Calculated properties

When wurtzite cadmium selenide (-2.25% uniaxial strain along [11-20], other dimensions held) is calculated with optB86b-vdW, the energy relative to the unstrained cell is 3.222 meV/atom and the uniaxial stress, positive in tension is -1.544 GPa.
When La3 O1 P2 in Immm is calculated with HSE06, the lowest optical phonon at the zone centre (negative if imaginary) is -100.7 cm⁻¹.
When molybdenum tetraboride in P6₃/mmc is calculated with PBEsol, the resistivity from phonons at 300 K (in the basal plane) is 24.18 μΩ cm, the resistivity from phonons at 300 K (along c) is 3.765 μΩ cm, the electron-phonon coupling constant λ is 0.192 and the electrons' mean free path at 300 K is 27.44 nm.
We ran WC on F6 Ga1 Nb1 in P312 (remark: doubtful: it includes the strain energy of another functional's geometry) and found that its energy of formation is -2.75 eV/atom.
We ran HSE06 on Al3 As2 P1 in P3m1 (at 1.5 GPa) and found that its theoretical smallest direct gap is 3.144 eV.
Experiment gives unstrained FePt (P4/mmm) a net moment of 1.7 μB/atom. When L10 iron platinum (+1% uniaxial strain along [100]) is calculated with r2SCAN, the net moment is 1.79 μB/atom.
When Cr1 Mn2 Pt1 in P4/mmm is calculated with TM (remark: doubtful), the volume is 13.5 Å³/atom.
When F6 In2 Rb1 Y1 in R3 (at 3 GPa) is calculated with PBEsol, the change in volume is -14.40 %.
We ran HSE06 on C2 Mo1 V2 in R-3m (on the lattice of ZrV2C2) and found that its density of states within about 0.2 eV of the Fermi level is 0.605 states/eV per atom.
When Nb1 Pt1 Se8 Sn2 in P2/m is calculated with optPBE-vdW, the density of states within about 0.4 eV of the Fermi level is 0.384 states/eV per atom.
When Au1 Cu1 Hf1 Ni1 in Pmmm is calculated with MS-PBEl, the density of states within about 0.2 eV of the Fermi level is 0.964 states/eV per atom and the mean Fermi velocity is 2.848 10⁵ m/s.
When Cd2 Pb2 S3 Te1 in Cm (+0.8% uniaxial strain along [010]) is calculated with HSE06, the lattice constant a is 13.57 Å, the lattice constant b is 4.070 Å, the lattice constant c is 7.672 Å, the density is 6.800 g/cm³, the mean distance to the nearest neighbour is 2.723 Å and the shortest distance from Te to its first shell of neighbours is 2.885 Å.
We ran HSE06 on Hf1 Mo1 Rh1 Zr1 in P4mm (at 3 GPa) and found that its theoretical band gap is 0.00 eV.
When Ca2LaNbO6 in R3 (-1% biaxial strain in the (0001) plane) is calculated with r2SCAN, the strain normal to the (0001) plane is 1.062 %.
When S1 Sr2 Te1 in R3m is calculated with PET-OMat-S (machine-learned potential), the mean lattice thermal conductivity at 300 K is 2.450 W/(m K), the lattice thermal conductivity across the c axis at 300 K is 2.424 W/(m K), the lattice thermal conductivity along the c axis at 300 K is 2.501 W/(m K) and the mean lattice thermal conductivity at 300 K with a single isotope of each element is 2.475 W/(m K).
When Ag1 Cu1 Ge1 S2 Te1 in P1 is calculated with MACE-MPA-0 (machine-learned potential), the highest zone-centre vibration of the computed cell is 316.9 cm⁻¹ and the energy of mixing from Ag2GeS2Te and Cu2GeS2Te in the Imm2 structure is -1.324 meV/atom.
We ran optB88-vdW on As1 Br1 S1 in P-1 (at 2 GPa) and found that its volume is 23.9 Å³/atom.
When Hf1 Pd6 Zn1 in P4/mmm is calculated with HSE06 (remark: without LO-TO splitting), the top optical phonon is 203 cm-1.
We ran PBEsol on RbO3Br in R3m and found that its theoretical smallest direct gap is 3.703 eV.
When TiWPtAl3 in Amm2 (-2% uniaxial strain along [010]) is calculated with HISS, the theoretical band gap is 0.00 eV.
We ran rVV10 on S3 Te1 V1 W1 in P3m1 and found that its theoretical band gap is 0.00 eV.
When In1 Rh2 V2 Zn1 in P4mm is calculated with r2SCAN, the highest zone-centre vibration of the computed cell is 327.9 cm⁻¹ and the energy of mixing from VRhZn and VRhIn in the P4/nmm structure is 50.44 meV/atom.
We ran MACE-MPA-0 (machine-learned potential) on strontium aluminum niobate in Fm-3m (+1% biaxial strain in the (001) plane) and found that its volume is 12.4 Å³/atom.
We ran PBEsol on MgZn3S2Te2 in R3m and found that its volume is 24.3 Å³/atom.
When As4 Ba1 Pb4 Sr1 in P2/m is calculated with r2SCAN+rVV10+SOC, the volume is 30.7 Å³/atom.
In the lab, AgC4N3 (Ima2) shows a = 8.064, b = 9.777, c = 6.279 Å (single crystal, 100 K, single-crystal X-ray diffraction, on the paper's own axes). We ran HSE06+D3 on silver tricyanomethanide in Ima2 and found that its lattice constant a is 7.895 Å, its lattice constant b is 10.26 Å, its lattice constant c is 6.354 Å, its density is 2.554 g/cm³ and its mean distance to the nearest neighbour is 1.310 Å.
When Al1 Ga1 La2 in Amm2 (on the lattice of La2AlSi) is calculated with HSE06, the lowest optical phonon at the zone centre (negative if imaginary) is 74.68 cm⁻¹.
We ran PET-OMat-S (machine-learned potential) on Cd6 S5 Te1 in P1 and found that its energy of formation is -0.49 eV/atom.
When Au1 Cu2 Ir1 in R3m is calculated with N12, the energy of formation is 0.13 eV/atom.
We ran r2SCAN on Ag2 Cd1 Se2 Si1 Te2 in C2 (remark: without LO-TO splitting) and found that its top optical phonon is 393 cm-1.
When Cs1 I5 Li3 Rb1 in Cm is calculated with r2SCAN (remark: without LO-TO splitting), the top optical phonon is 303 cm-1.
We ran PBEsol on Fr2MgTe2 in Ibam and found that its volume is 45.2 Å³/atom.